Computed values

Task: estimate the DFT (PBEsol) result for a free-standing 2D crystal of SnTiO₃.
Answer: ionisation energy 5.38 eV

Q: What does DFT (PBE) give for ordered W₀.₂₅Mo₀.₇₅O₃ in Pm, no. 6 (remark: doubtful: it includes the strain energy of another functional's geometry)?
A: The formation energy per atom is -1.91 eV per atom.

Task: estimate the PET-OMat-S (machine-learned potential) result for NiAg in R-3m (at 1.5 GPa) (remark: without LO-TO splitting).
Answer: highest-frequency Γ mode without LO–TO splitting 242 cm^-1

Q: What does r2SCAN meta-GGA give for YAlBN3 in P3m1?
A: The conduction-band effective mass is 0.34 m0.

Task: estimate the PET-OMAD-S+D3(BJ) (machine-learned potential) result for In₂Ga₄P₅As in Cm, no. 8.
Answer: formation energy per atom -0.25 eV per atom

Q: What does DFT (PBE) give for Cd2AsCl in P3m1?
A: The frequency of the lowest Γ-point optical mode (negative values denote imaginary frequencies) is 30.55 cm^-1.

Task: estimate the r2SCAN meta-GGA result for rock salt SnTe in Fm3̄m, no. 225 (under uniaxial strain of +2.4% in the [110] direction, other dimensions fixed).
Answer: E_strained − E_unstrained 4.565 meV/atom and uniaxial stress (tension positive) 1.853 GPa

Q: What does RPBE give for AuGaSi in F4̄3m, no. 216?
A: The formation energy per atom is 0.07 eV per atom.

Task: estimate the PBE0 result for CdMnSe2 in Cm (+2.25% uniaxial strain along [001]).
Answer: theoretical bandgap energy 2.81 eV

Task: estimate the Tersoff (force field) result for ordered Ge₀.₂₅Si₀.₇₅ in P2/m, no. 10 ((001)-plane biaxial strain: +0.8%) (remark: without LO-TO splitting).
Answer: highest-frequency Γ mode without LO–TO splitting 522 cm^-1
Measurements on Ge0.25Si0.75 (diamond-type random alloy, Fd-3m) find a highest zone-centre phonon of 502 cm⁻¹ (film, 300 K, Raman scattering).

Task: estimate the PET-OMat-S (machine-learned potential) result for VRuSi in P6̄2m, no. 189.
Answer: frequency of the lowest Γ-point optical mode (negative values denote imaginary frequencies) 47.46 cm^-1

Q: What does HSE06@PBE give for ordered GeSe₀.₅Te₀.₅ in R3̄m, no. 166?
A: The theoretical E_g^dir is 0.625 eV.

Q: What does PET-OMat-S (machine-learned potential) give for ReMoO₆ in P4mm, no. 99 (uniaxial strain ε = +1% along [100])?
A: The average volume per atom is 13.9 Å^3/atom.

Task: estimate the r2SCAN meta-GGA result for LaRuFe₂O₆ in R3, no. 146.
Answer: maximum local spin moment 3.741 μ_B

Task: estimate the Stillinger-Weber (force field) result for Cd₆S₅Se in P3m1, no. 156.
Answer: G_H 39.64 GPa, aggregate Young's modulus Y (VRH) 97.37 GPa, single-crystal elastic constant C11 114.7 GPa, single-crystal elastic constant C12 34.44 GPa, single-crystal elastic constant C13 30.10 GPa and single-crystal elastic constant C33 119.1 GPa

Q: What does r2SCANh give for KLaRu₂O₆ in Amm2, no. 38?
A: The theoretical bandgap energy is 0.00 eV.